Simulation summary

With DFT (r2SCAN), we obtain for Pca2₁ HfO2 with La on 6.25% and Nb on 6.25% of the cation sites ((001) film, in-plane biaxial strain +2%, a single quasi-random Hf28La2Nb2O64 configuration) (remark: not checked against measurements) an a-axis length of 5.382 Å, a b lattice parameter of 5.172 Å and a lattice parameter c of 5.047 Å.

Calculations on wurtzite Al0.75Sc0.25N alloyed with Y at 16.7% of the cation sites ((0001) film, in-plane biaxial strain +1%, a single quasi-random Al28Sc12Y8N48 configuration) with DFT (LDA) (remark: not checked against measurements) yield an a-axis length of 3.368 Å and a lattice parameter c of 4.892 Å.

Calculations on GaN (wurtzite), Zr content 6.25% of cation sites, compensating cation vacancies 2.08% of cation sites (zero pressure, one Ga44Zr3N48 SQS) with DFT (LDA) (remark: not checked against measurements) yield an a-axis length of 3.182 Å and a lattice parameter c of 5.157 Å.

With DFT (r2SCAN), we obtain for Pca2₁ HfO2 with Gd on 3.12% and Nb on 3.12% of the cation sites (zero pressure, one Hf30GdNbO64 SQS) (remark: not checked against measurements) an a-axis length of 5.256 Å, a b lattice parameter of 5.039 Å and a lattice parameter c of 5.068 Å.

Calculations on Ir (Fm-3m) (under a constant hydrostatic tension of 2 GPa) with DFT-PBEsol yield a unit cell dimension a of 3.836 Å.

Calculations on wurtzite AlN alloyed with La at 33.3% of the cation sites ((0001) film, in-plane biaxial strain 0%, a single quasi-random Al32La16N48 configuration) with DFT-PBEsol (remark: not checked against measurements) yield an a-axis length of 3.377 Å and a lattice parameter c of 5.388 Å.

With DFT-PBEsol, we obtain for Heusler AlScCu2 a unit cell dimension a of 6.127 Å. Experiment gives it a = 6.199 Å.

With r2SCAN+rVV10, we obtain for wurtzite GaN with Y on 16.7% of the cation sites ((0001) film at -1% biaxial strain, one quasi-random Ga40Y8N48 cell) (remark: not checked against measurements) an a-axis length of 3.252 Å and a lattice parameter c of 5.289 Å.

With r2SCAN+rVV10, we obtain for Y,Sc-codoped polar orthorhombic (Pca2_1) ZrO2 with Y on 3.12% and Sc on 3.12% of the cation sites and compensating vacancies on 1.56% of the O sites (zero pressure, one Zr30YScO63 SQS) (remark: not checked against measurements) an a-axis length of 5.270 Å, a b lattice parameter of 5.071 Å and a lattice parameter c of 5.104 Å.

Calculations on sphalerite-structure GaN:(Mg,Zr) with 16.7 at.% Mg and 16.7 at.% Zr relative to all cations (zero pressure, one Ga32Mg8Zr8N48 SQS) with DFT (LDA) (remark: not checked against measurements) yield an a-axis length of 4.569 Å.

With RPBE, we obtain for L12 LuAl3 a unit cell dimension a of 4.2226 Å. In the lab, it shows a = 4.186 Å.

Calculations on Ba-doped Sr3Ti2O7 (Ruddlesden-Popper phase, 2 Sr replaced per 2 formula units) (lowest arrangement found, stress-free, space group I4/mmm, the ideal Ruddlesden-Popper cell's axes a ≤ b) with DFT-PBEsol (remark: not checked against measurements) yield a unit-cell dimension a of 3.925 Å, a b-axis lattice constant of 3.925 Å, a c of 20.386 Å, a formula unit volume Vfu of 157.02 Å3 and a mean metal–anion–metal bridging angle between octahedra of 179.5 deg.

Calculations on L12 InAg3 with DFT-PBEsol yield a unit cell dimension a of 4.139 Å. Experimentally, it has a = 4.144 Å (diffraction).

Calculations on Sn-substituted Pca2₁ HfO2, 6.25% of cation sites ((111) film, in-plane biaxial strain 0%, a single quasi-random Hf30Sn2O64 configuration) with DFT (LDA) (remark: not checked against measurements) yield an a-axis length of 5.188 Å, a b lattice parameter of 4.974 Å and a lattice parameter c of 4.998 Å.

With RPBE, we obtain for L12 TaIr3 (Pm-3m) a unit cell dimension a of 3.940 Å. As measured, TaIr3 (Pm-3m) has a = 3.886 Å (diffraction).

With DFT (r2SCAN), we obtain for Al2Ru (I4/mmm) a unit cell dimension a of 3.123 Å and a c of 8.445 Å.